Within PET-OMat-S+D3(BJ) (machine-learned potential), F (fluorine) (I4/m) (at a pressure of 1 GPa) (remark: without LO-TO splitting) is found to have a highest zone-center phonon of 969 cm⁻¹.
Within MACE-MPA-0 (machine-learned potential), CuNi2Si (P4/mmm) is found to have a bulk modulus of 189 GPa.
Within LDA, ScAgS2 (P-421m) is found to have an elastic constant C13 of 70.52 GPa, an elastic constant C33 of 116.6 GPa, an elastic constant C44 of 48.14 GPa, a Poisson's ratio (Hill average) of 0.299, a longitudinal speed of sound in a polycrystal of 5.323 km/s and a transverse speed of sound in a polycrystal of 2.848 km/s.
dehydroxylated pyrophyllite (Al2Si4O11) was studied in SG4, where its theoretical band gap equals 4.42 eV.
Within SCAN, MgZn4S5 (I-4m2) (remark: doubtful: it includes the strain energy of another functional's geometry) is found to have a formation energy of -1.09 eV per atom.
Within r2SCAN, cubic indium phosphide (F-43m) is found to have a shear modulus (Hill average) of 34.65 GPa, a Young's modulus (Hill average) of 88.90 GPa, an elastic constant C11 of 98.13 GPa, an elastic constant C12 of 53.30 GPa, an elastic constant C44 of 46.40 GPa and a Poisson's ratio (Hill average) of 0.283. As measured, InP (F-43m) has a shear modulus of 34.3 GPa (isotropic average of measured elastic constants), a Young's modulus of 89 GPa, a C11 of 102.2 GPa (single crystal, 298 K), a C12 of 56.1 GPa (298 K), a C44 of 45.5 GPa and a Poisson's ratio of 0.292 (isotropic average of measured elastic constants).
Within r2SCAN, scheelite-type yttrium orthovanadate is found to have a static dielectric constant of 15.6. Measurements on YVO4 (I41/amd) find a static permittivity of 9.9 (polycrystal, microwave dielectric measurement).
Within PBEsol, Co2CuSi2 (P4/mbm) is found to have a bulk modulus of 217 GPa.
ZrPt2 (Immm) (on the lattice of NbPt2) was studied in TM, where its density of states within about 0.2 eV of the Fermi level equals 0.497 states/eV per atom and its mean Fermi velocity equals 6.075 10⁵ m/s.
Rb2NaP (P63/mmc) (+1.5% biaxial strain in the (0001) plane) was studied in PET-OMAD-S (machine-learned potential), where its volume equals 33.5 Å³ per atom.
Cd4ZnS4Te (I-4m2) was studied in r2SCAN+D3(BJ)-ATM, where its hole mass (harmonic mean over directions) equals 0.549 m_e.
W3MoSe8 (P-6m2) ((0001) in-plane biaxial strain of -2.4%) was studied in r2SCAN+rVV10, where its lattice constant a equals 3.222 Å, its lattice constant c equals 26.57 Å, its density equals 8.892 g/cm³, its mean distance to the nearest neighbour equals 2.515 Å, its shortest distance from Se to its first shell of neighbours equals 2.511 Å and its longest distance from Se to its first shell of neighbours equals 2.516 Å.
NiCu3In2 (P-3m1) was studied in HSE06, where its lowest optical phonon at the zone centre (negative if imaginary) equals 72.30 cm⁻¹.
Within PET-OMat-S (machine-learned potential), Ni2Ge (dinickel germanide) (P63/mmc) ((11-20) in-plane biaxial strain of -1%) is found to have an energy relative to the unstrained cell of 1.626 meV/atom and a mean in-plane stress, positive in tension of -2.279 GPa.
CsRbPb2STe2 (Cm) was studied in HSE06, where its theoretical smallest direct gap equals 1.822 eV.
Within BEEF-vdW, TaPt2Se5Te (Cm) is found to have a volume of 24.4 Å³ per atom.
ZnCd3Te3Se (R3m) was studied in r2SCAN+D3(BJ), where its formation energy equals -0.56 eV per atom.
Within PBEsol, SrLaAgAl (F-43m) (remark: doubtful) is found to have a resistivity times mean free path, ρλ (mean over directions) of 15.95 10⁻¹⁶ Ω m².
Within HSE06, BaZnO2 (Cmcm) (-1.5% biaxial strain in the (001) plane) is found to have a lattice constant a of 3.425 Å, a lattice constant b of 11.80 Å, a lattice constant c of 6.039 Å, a density of 6.387 g/cm³, a mean distance to the nearest neighbour of 2.167 Å and a longest distance from Ba to its first shell of neighbours of 2.725 Å.
Within HSE06, K2TeS2 (Cmc21) (fixed Rb2TeS2 cell) (remark: without LO-TO splitting) is found to have a highest zone-center phonon of 355 cm⁻¹.
Within PBEsol, CaMgAu2In2 (P-3m1) (on the lattice of SrMgAu2In2) (remark: without LO-TO splitting) is found to have a highest zone-center phonon of 181 cm⁻¹.
Within PBEsol, BaBiSbO6 (P312) is found to have a volume of 16.5 Å³ per atom.
Nb2GaAl3 (R-3m) (at a pressure of 9 GPa) was studied in r2SCAN, where its lowest optical phonon at the zone centre (negative if imaginary) equals 116.9 cm⁻¹.
MgTlO6I (P312) was studied in HSE06, where its lattice constant a equals 5.166 Å, its lattice constant c equals 4.683 Å, its density equals 6.928 g/cm³, its mean distance to the nearest neighbour equals 1.936 Å, its shortest distance from O to its first shell of neighbours equals 1.872 Å and its longest distance from O to its first shell of neighbours equals 2.043 Å.
Co2NiAl (P4/mmm) (-1% uniaxial strain along [110]) was studied in HSE03, where its lowest optical phonon at the zone centre (negative if imaginary) equals 173.6 cm⁻¹.
Li2PbGeS4 (I-42m) was studied in OFR2, where its theoretical band gap equals 2.36 eV. In the lab, it shows a band gap of 2.41 eV.
Within PBEsol, LuCu2GaS4 (I-4) (remark: without LO-TO splitting) is found to have a highest zone-center phonon of 339 cm⁻¹.
Within r2SCAN, InAl3P2SbAs (Amm2) is found to have a formation energy of -0.45 eV per atom.
Within PET-OMAD-S (machine-learned potential), Ti2V3C4 (C2/m) is found to have a lowest optical phonon at the zone centre (negative if imaginary) of 201.7 cm⁻¹.
Within PBEsol, Cd2Zr3O8 (C2/m) (uniaxial [001] strain of -1.6%) is found to have a static dielectric constant of 18.9.
Within r2SCAN+rVV10, Mn2AlIn (P4/mmm) is found to have a density of states within about 0.4 eV of the Fermi level of 0.578 states/eV per atom, a spin polarisation near the Fermi level of -43.26 %, a largest spin moment on one atom of 3.591 μB and an energy of mixing from MnAl and MnIn in the P4/mmm structure of 69.46 meV/atom.
Within r2SCAN, Zn2Ge (Fm-3m) (fixed Zn2Si cell) is found to have a mean distance to the nearest neighbour of 2.529 Å and a mean distance from the Ge site to its 8 nearest neighbours of 2.529 Å.